{"compound": "B2 Co3 Ni1", "space_group": "Fmm2, #42", "system": "uniaxial [010] strain of +0.75%", "method": "PET-OMat-S (machine-learned potential)", "energy relative to the unstrained cell [meV/atom]": 0.466, "uniaxial stress, positive in tension [GPa]": 2.379}
{"compound": "Co4 Nb3 Ti1", "space_group": "P4/mmm, #123", "system": "(001) plane strained biaxially by -2%", "method": "PW91", "density of states within about 0.2 eV of the Fermi level [states/eV per atom]": 1.032, "spin polarisation near the Fermi level [%]": 29.08, "largest spin moment on one atom [μB]": 1.258}
{"compound": "GaAlN2", "space_group": "P3m1", "system": "P3m1 order with 25% unlike pairs", "method": "HSE06@PBE", "calculated band gap [eV]": 3.9}
{"compound": "BAl2AsSb2", "space_group": "P3m1", "method": "PET-OMAD-S (machine-learned potential)", "volume [Å³/atom]": 23}
{"compound": "Hf2 N5 Nb3", "space_group": "R-3m, #166", "system": "pressure: 5 GPa", "method": "DFT (r2SCAN)", "calculated band gap [eV]": 0.0}
{"compound": "Al1 As1", "system": "uniaxial [001] strain of +1.5%", "observed": "unstrained Al1 As1 (cubic, F-43m): band gap 2.16 eV (indirect)", "method": "HSE06@PBE", "calculated band gap [eV]": 2.1}
{"compound": "Al2 O6 Sr1 Zr1", "space_group": "R32, #155", "method": "DFT (PBEsol)", "lattice constant a [Å]": 5.269, "lattice constant c [Å]": 12.77, "density [g/cm³]": 5.334, "mean distance to the nearest neighbour [Å]": 1.959, "shortest distance from Al to its first shell of neighbours [Å]": 1.857, "longest distance from Al to its first shell of neighbours [Å]": 1.964}
{"compound": "ScTiN2", "space_group": "Pmmn", "method": "DFT (PBE)", "volume [Å³/atom]": 10}
{"compound": "Al2 C3 Hf5", "space_group": "R-3m, #166", "system": "(0001) plane strained biaxially by -2.4%", "method": "DFT (PBE)", "energy relative to the unstrained cell [meV/atom]": 21.48, "mean in-plane stress, positive in tension [GPa]": -9.313}
{"compound": "Ge1 Se8 Si2 Sn1", "space_group": "P2, #3", "method": "SCAN", "calculated band gap [eV]": 1.5}
{"compound": "KLaTiO4", "space_group": "P4/nmm", "system": "+0.8% biaxial strain in the (001) plane", "method": "SevenNet-0 (machine-learned potential)", "energy relative to the unstrained cell [meV/atom]": 0.842, "mean in-plane stress, positive in tension [GPa]": 1.146}
{"compound": "Al2 Ge2 Te5", "space_group": "P-3m1, #164", "method": "hybrid DFT (HSE06)", "calculated band gap [eV]": 0.0}
{"compound": "rock-salt TlCl", "space_group": "Fm-3m, #225", "observed": "TlCl (Pm-3m): volume 29.68 Å³/atom (diffraction)", "method": "PBE+SOC", "volume [Å³/atom]": 35}
{"compound": "As2 Mg1 P2 Ru6", "space_group": "Amm2, #38", "system": "under biaxial strain of +2% in the (001) plane, other dimensions fixed", "method": "PET-MAD-S 1.6 (machine-learned potential)", "energy relative to the unstrained cell [meV/atom]": 15.21, "mean in-plane stress, positive in tension [GPa]": 8.121}
{"compound": "Mo1 S2", "system": "two-dimensional (2D) nanosheet, +1.5% uniaxial strain along the shortest lattice vector", "method": "DFT (PBE)", "remark": "without LO-TO splitting", "highest zone-center phonon frequency [cm-1]": 456}
{"compound": "Li7NbO6", "space_group": "R3", "system": "-1% biaxial strain in the (0001) plane", "method": "DFT (PBE)", "hole mass (harmonic mean over directions) [m_e]": 1.201}
{"compound": "Al1 Ga2 N4 Sc1", "space_group": "P3m1, #156", "method": "PET-OMAD-S (machine-learned potential)", "lowest optical phonon at the zone centre (negative if imaginary) [cm⁻¹]": 100.1}
{"compound": "rock-salt ZrC", "space_group": "Fm-3m", "observed": "zone-centre TO phonon 13 THz (zone-centre optical mode, TO and LO not distinguished)", "method": "DFT (PBE)", "remark": "without LO-TO splitting", "highest zone-center phonon frequency [cm-1]": 422}
{"compound": "PbSi3Ge4", "space_group": "Amm2", "method": "DFT (PBEsol)", "remark": "doubtful: it includes the strain energy of another functional's geometry", "formation energy [eV/atom]": 0.2}
{"compound": "Cd1 Te1", "system": "-4.5% strain along [111], no Poisson relaxation", "method": "DFT (PBE)", "mean distance to the nearest neighbour [Å]": 2.811, "shortest distance from Te to its first shell of neighbours [Å]": 2.811, "longest distance from Te to its first shell of neighbours [Å]": 2.829}
{"compound": "Mg1 O3 Zn2", "space_group": "P3m1, #156", "method": "DFT (PBEsol)", "lattice constant a [Å]": 3.256, "lattice constant c [Å]": 15.50, "density [g/cm³]": 4.739, "mean distance to the nearest neighbour [Å]": 1.973, "shortest distance from Mg to its first shell of neighbours [Å]": 1.963, "longest distance from Mg to its first shell of neighbours [Å]": 1.986}
{"compound": "Co1 Cu1 Sn2", "space_group": "P-3m1, #164", "system": "(11-20) plane strained biaxially by -1%", "method": "DFT (r2SCAN)", "density of states within about 0.2 eV of the Fermi level [states/eV per atom]": 0.592, "mean Fermi velocity [10⁵ m/s]": 5.854, "energy relative to the unstrained cell [meV/atom]": 1.834, "mean in-plane stress, positive in tension [GPa]": -1.586}
{"compound": "Hf1 N4 Nb1 Ti2", "space_group": "Pmm2, #25", "system": "pressure: 6 GPa", "method": "WC", "calculated band gap [eV]": 0.0}
{"compound": "Cl6 Ge1 K2 Sn1", "space_group": "Pm, #6", "method": "DFT (r2SCAN)", "calculated smallest direct gap [eV]": 3.499}